We ran PET-OMat-S (machine-learned potential) on trigonal CoAg<sub>2</sub>Al [P3m1, no. 156] and found that its polycrystalline shear modulus in the Voigt-Reuss-Hill approximation is 35.80 GPa, its isotropic Young's modulus in the Voigt–Reuss–Hill (VRH) scheme is 96.35 GPa, its c<sub>11</sub> is 153.4 GPa, its c<sub>12</sub> is 89.56 GPa, its c<sub>13</sub> is 68.83 GPa and its c<sub>33</sub> is 175.4 GPa.
We ran PBEsol on WO3 [P4/nmm] and found that its polycrystalline shear modulus in the Voigt-Reuss-Hill approximation is 100.1 GPa, its isotropic Young's modulus in the Voigt–Reuss–Hill (VRH) scheme is 255.0 GPa and its energy relative to the Pm-3m phase is -17.02 meV atom⁻¹.
When cubic MgCdAl<sub>4</sub>O<sub>8</sub> [F-43m, no. 216] is calculated with SevenNet-l3i5 (machine-learned potential), the polycrystalline shear modulus in the Voigt-Reuss-Hill approximation is 74.97 GPa, the isotropic Young's modulus in the Voigt–Reuss–Hill (VRH) scheme is 197.9 GPa, the c<sub>11</sub> is 240.7 GPa, the c<sub>12</sub> is 154.5 GPa, the c<sub>44</sub> is 108.6 GPa and the Poisson's ratio (Voigt–Reuss–Hill average) is 0.320.
We ran SevenNet-l3i5+D3(BJ) (machine-learned potential) on monoclinic Sc<sub>3</sub>Ga<sub>2</sub>AlN<sub>6</sub> [Cm, no. 8] and found that its polycrystalline shear modulus in the Voigt-Reuss-Hill approximation is 114.0 GPa and its isotropic Young's modulus in the Voigt–Reuss–Hill (VRH) scheme is 288.9 GPa.
When orthorhombic HgZn<sub>3</sub>S<sub>2</sub>Se<sub>2</sub> [Pmm2, no. 25] is calculated with PET-MAD-S 1.6+D3(BJ) (machine-learned potential), the polycrystalline shear modulus in the Voigt-Reuss-Hill approximation is 23.06 GPa, the isotropic Young's modulus in the Voigt–Reuss–Hill (VRH) scheme is 61.95 GPa, the Poisson's ratio (Voigt–Reuss–Hill average) is 0.343, the polycrystalline longitudinal sound velocity is 4.094 km s⁻¹, the polycrystalline transverse sound velocity is 2.001 km s⁻¹ and the θ<sub>D</sub> from the mean sound velocity is 237.7 K.
When hexagonal Rb<sub>3</sub>Cl<sub>2</sub>Br [P-6m2, no. 187] is calculated with PBE, the polycrystalline shear modulus in the Voigt-Reuss-Hill approximation is 6.30 GPa, the isotropic Young's modulus in the Voigt–Reuss–Hill (VRH) scheme is 16.29 GPa, the c<sub>11</sub> is 19.43 GPa, the c<sub>12</sub> is 9.99 GPa and the c<sub>13</sub> is 7.74 GPa.
We ran PBE on hexagonal gallium antimonide (GaSb) [P6<sub>3</sub>mc, no. 186] (using the InSb cell parameters) (remark: doubtful) and found that its polycrystalline shear modulus in the Voigt-Reuss-Hill approximation is 19.62 GPa, its isotropic Young's modulus in the Voigt–Reuss–Hill (VRH) scheme is 40.46 GPa, its c<sub>11</sub> is 41.70 GPa, its c<sub>12</sub> is 0.24 GPa, its c<sub>13</sub> is 0.38 GPa and its c<sub>33</sub> is 44.06 GPa. In the lab, unstrained GaSb (F-43m) shows a Young's modulus of 85 GPa (polycrystal, 298 K). In the lab, unstrained GaSb (phase not stated) shows a shear modulus of 34.2 GPa (isotropic average).
When Ag6GeCrS8 [Pm] is calculated with PET-OMat-S (machine-learned potential), the polycrystalline shear modulus in the Voigt-Reuss-Hill approximation is 12.23 GPa, the isotropic Young's modulus in the Voigt–Reuss–Hill (VRH) scheme is 34.02 GPa, the Poisson's ratio (Voigt–Reuss–Hill average) is 0.391, the polycrystalline longitudinal sound velocity is 3.796 km s⁻¹, the polycrystalline transverse sound velocity is 1.606 km s⁻¹ and the θ<sub>D</sub> from the mean sound velocity is 191.5 K.
We ran SevenNet-0+D3(BJ) (machine-learned potential) on YAlO3 [Imma] and found that its polycrystalline shear modulus in the Voigt-Reuss-Hill approximation is 89.62 GPa, its isotropic Young's modulus in the Voigt–Reuss–Hill (VRH) scheme is 232.5 GPa, its energy relative to the R-3c phase is -2.89 meV atom⁻¹, its Poisson's ratio (Voigt–Reuss–Hill average) is 0.297, its polycrystalline longitudinal sound velocity is 7.634 km s⁻¹ and its polycrystalline transverse sound velocity is 4.101 km s⁻¹. Experimentally, YAlO3 (Pnma) has a longitudinal speed of sound of 8.13 km/s (at room temperature, from the elastic moduli and density). Experimentally, YAlO3 (perovskite structure, Pnma) has a transverse speed of sound of 4.57 km/s (polycrystal).
When monoclinic Mo<sub>3</sub>GeSi<sub>5</sub> [Cm, no. 8] is calculated with PET-OMat-S (machine-learned potential), the polycrystalline shear modulus in the Voigt-Reuss-Hill approximation is 154.8 GPa, the isotropic Young's modulus in the Voigt–Reuss–Hill (VRH) scheme is 366.6 GPa, the Poisson's ratio (Voigt–Reuss–Hill average) is 0.184, the polycrystalline longitudinal sound velocity is 7.742 km s⁻¹, the polycrystalline transverse sound velocity is 4.816 km s⁻¹ and the θ<sub>D</sub> from the mean sound velocity is 658.0 K.
We ran r2SCAN on tetragonal Zr<sub>2</sub>N<sub>2</sub>O [I4/mmm, no. 139] and found that its polycrystalline shear modulus in the Voigt-Reuss-Hill approximation is 40.84 GPa, its isotropic Young's modulus in the Voigt–Reuss–Hill (VRH) scheme is 112.8 GPa, its Poisson's ratio (Voigt–Reuss–Hill average) is 0.381, its polycrystalline longitudinal sound velocity is 7.087 km s⁻¹ and its polycrystalline transverse sound velocity is 3.111 km s⁻¹.
When δ-titanium nitride is calculated with GFN1-xTB (tight binding), the polycrystalline shear modulus in the Voigt-Reuss-Hill approximation is 103.6 GPa, the isotropic Young's modulus in the Voigt–Reuss–Hill (VRH) scheme is 271.4 GPa, the c<sub>11</sub> is 377.0 GPa, the c<sub>12</sub> is 167.8 GPa, the c<sub>44</sub> is 102.9 GPa and the Poisson's ratio (Voigt–Reuss–Hill average) is 0.310. Measurements on it find a shear modulus of 192 GPa (cubic), a Young's modulus of 450 GPa (298 K), a C11 of 625 GPa (cubic), a C12 of 165 GPa (cubic), a C44 of 163 GPa (cubic) and a Poisson's ratio of 0.19 (polycrystal, 298 K).